First-principles data

NaTl-type LiCd (Fd-3m), (111) surface plane, film thickness 7.6 Å / PET-OMat-S (machine-learned potential) / E_surf 0.89 J m-2
ordered W0.8Mo0.2 (Fmmm), (010) surface plane, film thickness 4.5 Å / revPBE / D(E) averaged from about 0.2 eV below to about 0.2 eV above E_F 1.007 states/eV per atom
intermetallic Sc2In (P63/mmc), neutral missing In atom, supercell size: 36 atoms / LDA (remark: doubtful: the average over energy may be far from the value at the Fermi level itself, and can even change the other way) / D(E) averaged from about 0.4 eV below to about 0.4 eV above E_F 1.208 states/eV per atom
Si6Ge5Sn (P1), As-for-Ge substitution (next to 3 Ge and 1 Si), substitution level 1/10 / PBE / lattice parameter a 4.010 angstrom / unit-cell parameter b 7.011 angstrom / c 10.59 angstrom / average of the 4 shortest interatomic distances from the doping site 2.532 angstrom / volume change per atom 0.599 %
ordered Ge0.25Si0.75 (P3m1) / GFN1-xTB (tight binding) / C44 31.93 GPa / ν_H 0.281 / speed of sound (longitudinal, polycrystalline) 6.876 km/s / S-wave velocity of the polycrystalline material 3.796 km/s / Debye temperature from elastic wave velocities 445.7 K
Al3BN4 (P-43m) / LDA / ΔH_f -1.46 eV/atom
half-Heusler MgCuSb (F-43m), Zn-for-Cu substitution, substitution level 1/8 / LAK / D(E) averaged from about 0.4 eV below to about 0.4 eV above E_F 0.136 states/eV per atom
tantalum selenide Ta2Se (P4/nmm) / rev-vdW-DF2 / D(E) averaged from about 0.2 eV below to about 0.2 eV above E_F 0.644 states/eV per atom
TlSe-type InTlTe2, (101) surface plane, film thickness 8.1 Å / PBEsol (remark: doubtful: the cells may differ in a second way, such as a distortion that only some of them made, so their differences needn't come from the stated change) / E_surf 0.00 J m-2
lanthanum antimonide La5Sb3 (P63/mcm), neutral interstitial La, supercell size: 32 atoms / rev-vdW-DF2 / D(E) averaged from about 0.4 eV below to about 0.4 eV above E_F 1.055 states/eV per atom
TiSiGe (P2/c), (001) surface plane, film thickness 9.0 Å / r²SCAN / E_surf 1.69 J m-2
lanthanum antimonide LaSb2 (Cmce) / WC (remark: doubtful: it includes the strain energy of another functional's geometry) / ΔH_f -0.87 eV/atom [lab value: formation enthalpy -276 kJ/mol, or -0.954 eV/atom (300 K, direct-reaction isoperibol calorimetry)]
ordered Sc0.5Al0.5N (P3m1), (11-20) surface plane, film thickness 6.7 Å / PBE / ionization potential 4.37 eV
Si, (001) surface plane, 9.6 Å slab, dangling bonds saturated with H / PBE / electron affinity (EA) 3.79 eV
HfNiGeSi (P21/m) / PET-OMat-S (machine-learned potential) / ΔH_f -0.40 eV/atom
tetragonal TlInSe2 (I4/mcm) / PET-OMat-S (machine-learned potential) / mean atomic volume 29.9 Å³ per atom [lab value: volume 27.90 Å³/atom (diffraction)]
In3PAs2 (Imm2), (100) surface plane, film thickness 4.3 Å / HSE06 / calculated band gap E_g 2.25 eV [lab value: bulk In3PAs2 (alloy, F-43m): band gap 0.7 eV (0 K, transmission edge and photoluminescence)]
Al4AsSb3 (R3m), (11-20) surface, 4.3 Å film / r²SCAN / E_surf 0.53 J m-2
L12 Ni3Fe (Pm-3m), (111) surface, 4.1 Å film / PBE / E_surf 1.99 J m-2
VN, (11-20) film, about 8 Å thick, with Ti for the outermost V / PBEsol / magnetic moment per atom 0.13 Bohr magnetons per atom
intermetallic TiNbAl6 (C2/m), neutral interstitial H atom, supercell size: 24 atoms / r2SCAN+rVV10 / D(E) averaged from about 0.4 eV below to about 0.4 eV above E_F 0.242 states/eV per atom
zinc-blende ZnS (F-43m), (110) surface plane, film thickness 7.6 Å / PBE / electron affinity (EA) 3.52 eV [lab value: electron affinity 3.8 eV ((110) face, photoemission ionisation energy minus band gap)]
Hf2TaNb2CN4 (Cm) / PET-OMat-S (machine-learned potential) (remark: doubtful: the cell and its end members may not have kept one structure) / E_mix (ref. Hf2Nb3CN4 and Hf2Ta3CN4, both Cm) -9.579 meV per atom
intermetallic SrPd5 (P6/mmm), La-for-Sr substitution, La doping level: 25% / r²SCAN / D(E) averaged from about 0.4 eV below to about 0.4 eV above E_F 0.788 states/eV per atom